Calculated properties

PBEsol gives NbZnGa (P63/mmc) a formation energy from the elements of -0.16 eV per atom.
HSE06+D3 predicts that triclinic C₂₀H₁₇N₃O₃ (P1) (at p = 4 GPa) (remark: doubtful: two programs disagree under rVV10) has an electron effective mass of 4.19 m0.
vdW-DF gives VReSe3Te (Pm) (-2% biaxial strain in the (001) plane) a D(E) averaged from about 0.2 eV below to about 0.2 eV above EF of 0.374 states/eV per atom.
LDA gives orthorhombic Nb₁₁Mo (Immm) a D(E) averaged from about 0.4 eV below to about 0.4 eV above EF of 1.334 states/eV per atom.
PBEsol predicts that tetragonal Ca₄AgO₅ (I4/m) has a formation energy from the elements of -2.46 eV per atom.
mBJ predicts that monoclinic AgAl₂S₃I (Cm) has an electron effective mass of 0.35 m0.
PBEsol predicts that rhombohedral LaNi₁₂B₆ (R-3m) has an average volume per atom of 10.0 A^3/atom. Experiment gives LaNi12B6 (Cmc21) a volume of 10.37 Å³/atom (diffraction).
vdW-DF3-opt2 gives rhombohedral zinc gallium selenide (R3m) a D(E) averaged from about 0.2 eV below to about 0.2 eV above EF of 0.114 states/eV per atom.